Task: estimate the DFT-PBEsol result for Th2Zn17-type Th2Co17 (uniaxially strained by -3% along [11-20]).
Answer: length of lattice vector a 8.260 angstrom, c-axis length 12.08 angstrom, ρ 10.46 g/cm³, average nearest-neighbor distance 2.385 angstrom, d_min(Co–first shell) 2.318 angstrom and maximum first-shell bond length around cobalt 2.984 angstrom

Q: What does PBE+D3(BJ) give for 2H-WSe2 (uniaxially strained by +0.8% along [1-100])?
A: The length of lattice vector a is 3.296 angstrom, the c-axis length is 12.76 angstrom, the ρ is 9.502 g/cm³, the average nearest-neighbor distance is 2.534 angstrom, the d_min(W–first shell) is 2.534 angstrom and the maximum first-shell bond length around tungsten is 2.540 angstrom.
As measured, unstrained WSe2 (P63/mmc) has a = 3.28 Å. As measured, unstrained WSe2 (hexagonal, P63/mmc) has a density of 9.2 g/cm³ (298 K).

Q: What does DFT-PBE give for potassium platinum carbide (K2PtC2) (space group P-3m1, #164) (biaxial ε_∥ = +1%, (0001) plane)?
A: The length of lattice vector a is 5.240 angstrom, the c-axis length is 5.221 angstrom, the ρ is 3.977 g/cm³, the average nearest-neighbor distance is 2.134 angstrom, the d_min(Pt–first shell) is 1.972 angstrom and the maximum first-shell bond length around platinum is 1.972 angstrom.
As measured, unstrained K2PtC2 (P-3m1) has a = 5.094, c = 5.227 Å (4 K, neutron powder diffraction).

Q: What does DFT-PBEsol give for zinc titanium bromide (ZnTiBr6) (space group R-3, #148)?
A: The length of lattice vector a is 6.370 angstrom, the c-axis length is 17.28 angstrom, the ρ is 4.863 g/cm³ and the average nearest-neighbor distance is 2.512 angstrom.

Task: estimate the DFT-PBEsol result for Pb2STe (space group P3m1, #156).
Answer: length of lattice vector a 4.265 angstrom, c-axis length 7.595 angstrom, ρ 7.968 g/cm³, average nearest-neighbor distance 3.030 angstrom and shortest interatomic distance involving Pb 2.942 angstrom

Task: estimate the DFT-PBEsol result for chromium gallium boride (Cr3GaB4) (space group Pmmm, #47) (biaxial ε_∥ = +3.6%, (001) plane).
Answer: length of lattice vector a 3.019 angstrom, lattice constant b 3.034 angstrom, c-axis length 7.864 angstrom, ρ 6.200 g/cm³, average nearest-neighbor distance 1.960 angstrom and (001) out-of-plane strain -2.379 %

Task: estimate the DFT-PBEsol result for InAlPAs (space group P3m1, #156).
Answer: length of lattice vector a 4.064 angstrom, c-axis length 6.726 angstrom, ρ 4.274 g/cm³ and average nearest-neighbor distance 2.473 angstrom

Task: estimate the DFT-PBEsol result for Pb2MoO5 (space group C2/m).
Answer: length of lattice vector a 14.13 angstrom, lattice constant b 5.778 angstrom, c-axis length 7.297 angstrom, ρ 7.151 g/cm³, average nearest-neighbor distance 1.971 angstrom and angle β between the conventional lattice vectors a and c 113.0 degrees
Measurements on it find a = 14.217, b = 5.787, c = 7.329 Å (powder X-ray diffraction, on the paper's own axes) and a density of 7.1 g/cm³ (single crystal).

Q: What does PBE+D3(BJ) give for TeI2 (space group P4_2/mnm, #136) (at a pressure of 0.5 GPa)?
A: The length of lattice vector a is 8.139 angstrom, the c-axis length is 4.032 angstrom, the ρ is 4.742 g/cm³, the average nearest-neighbor distance is 2.998 angstrom, the d_min(Te–first shell) is 2.998 angstrom and the maximum first-shell bond length around tellurium is 2.998 angstrom.

Task: estimate the PBE+U result for sodium titanium cobalt oxide (NaTi4Co3O12) (space group Immm, #71).
Answer: length of lattice vector a 7.371 angstrom, lattice constant b 7.450 angstrom and c-axis length 7.563 angstrom

Task: estimate the DFT (LDA) result for LiCa2LaTi4O12 (space group I4/mmm).
Answer: length of lattice vector a 5.397 angstrom, c-axis length 15.27 angstrom, ρ 4.549 g/cm³, average nearest-neighbor distance 2.057 angstrom, d_min(Li–first shell) 2.699 angstrom and maximum first-shell bond length around lithium 2.750 angstrom

Task: estimate the DFT-r2SCAN result for nickel germanide (Ni2Ge) (space group P6_3/mmc, #194) (at a pressure of 10 GPa).
Answer: length of lattice vector a 3.928 angstrom, c-axis length 4.940 angstrom, ρ 9.562 g/cm³, average nearest-neighbor distance 2.335 angstrom, d_min(Ni–first shell) 2.268 angstrom and maximum first-shell bond length around nickel 2.582 angstrom
In experiments on Ni2Ge (B8_1, P63/mmc) at ambient pressure, a = 3.934, c = 5.056 Å.

Task: estimate the DFT-PBE result for SnSi2CGe2 (space group Imm2, #44) (biaxial ε_∥ = -1.2%, (010) plane).
Answer: length of lattice vector a 3.790 angstrom, lattice constant b 11.37 angstrom, c-axis length 5.354 angstrom, ρ 4.781 g/cm³, average nearest-neighbor distance 2.120 angstrom and d_min(C–first shell) 1.890 angstrom

Task: estimate the DFT-PBE result for Si4GeC3 (space group P-43m).
Answer: length of lattice vector a 4.685 angstrom, ρ 3.569 g/cm³, average nearest-neighbor distance 2.004 angstrom, d_min(Ge–first shell) 2.216 angstrom and maximum first-shell bond length around germanium 2.216 angstrom

Task: estimate the rev-vdW-DF2 result for molybdenum rhenium selenide (MoReSe4) (space group P-6m2, #187).
Answer: length of lattice vector a 3.306 angstrom, c-axis length 12.85 angstrom, ρ 8.166 g/cm³ and average nearest-neighbor distance 2.537 angstrom

Task: estimate the r2SCAN+D3(BJ) result for In3GaTeSe3 (space group Pm).
Answer: length of lattice vector a 6.968 angstrom, lattice constant b 4.031 angstrom, c-axis length 8.802 angstrom, ρ 5.433 g/cm³, average nearest-neighbor distance 2.600 angstrom and angle β between the conventional lattice vectors a and c 105.7 degrees

Q: What does DFT-PBE give for fcc Ni?
A: The length of lattice vector a is 3.518 angstrom, the ρ is 8.955 g/cm³ and the average nearest-neighbor distance is 2.487 angstrom.
As measured, it has a = 3.524 Å (fcc) and a density of 8.9 g/cm³ (fcc, 298 K).

Task: estimate the PBE+D3(BJ) result for TiMo2ReS8 (space group Imm2) (+1% uniaxial strain along [100]).
Answer: length of lattice vector a 3.187 angstrom, lattice constant b 23.81 angstrom, c-axis length 5.495 angstrom, ρ 5.436 g/cm³, average nearest-neighbor distance 2.390 angstrom and d_min(Ti–first shell) 2.389 angstrom

Q: What does DFT-PBEsol give for PtNi3GeSi3 (space group Pm, #6) (at a pressure of 6 GPa)?
A: The length of lattice vector a is 5.199 angstrom, the lattice constant b is 3.412 angstrom, the c-axis length is 5.663 angstrom, the ρ is 8.729 g/cm³, the average nearest-neighbor distance is 2.299 angstrom and the d_min(Pt–first shell) is 2.351 angstrom.

Task: estimate the DFT-PBEsol result for chalcopyrite ZnSnSb2 (uniaxially strained by +1.6% along [001]).
Answer: length of lattice vector a 6.243 angstrom, c-axis length 12.82 angstrom, ρ 5.682 g/cm³, average nearest-neighbor distance 2.681 angstrom, d_min(Zn–first shell) 2.630 angstrom and maximum first-shell bond length around zinc 2.630 angstrom
Experiment gives unstrained ZnSnSb2 (chalcopyrite, I-42d) a = 6.273, c = 12.546 Å (298 K) and a density of 5.752 g/cm³ (X-ray).

Task: estimate the DFT-PBEsol result for Sc2Pd3Al3 intermetallic (space group P-4m2, #115).
Answer: length of lattice vector a 3.914 angstrom, c-axis length 8.422 angstrom, ρ 6.307 g/cm³, average nearest-neighbor distance 2.768 angstrom, d_min(Sc–first shell) 2.768 angstrom and maximum first-shell bond length around scandium 2.910 angstrom

Q: What does DFT-PBEsol give for RhCo intermetallic (space group P-6m2, #187)?
A: The length of lattice vector a is 2.619 angstrom, the c-axis length is 4.132 angstrom, the ρ is 10.95 g/cm³ and the average nearest-neighbor distance is 2.560 angstrom.

Task: estimate the DFT-PBEsol result for zirconium titanium nitride (ZrTi2N3) (space group I4/mmm, #139) (biaxial ε_∥ = +1%, (001) plane).
Answer: length of lattice vector a 3.109 angstrom, c-axis length 12.95 angstrom, ρ 6.076 g/cm³, average nearest-neighbor distance 2.088 angstrom, d_min(Zr–first shell) 2.198 angstrom and maximum first-shell bond length around zirconium 2.207 angstrom

Task: estimate the DFT-PBEsol result for indium gallium oxide (InGaO3) (space group R32, #155).
Answer: length of lattice vector a 5.284 angstrom, c-axis length 13.91 angstrom, ρ 6.886 g/cm³ and average nearest-neighbor distance 2.031 angstrom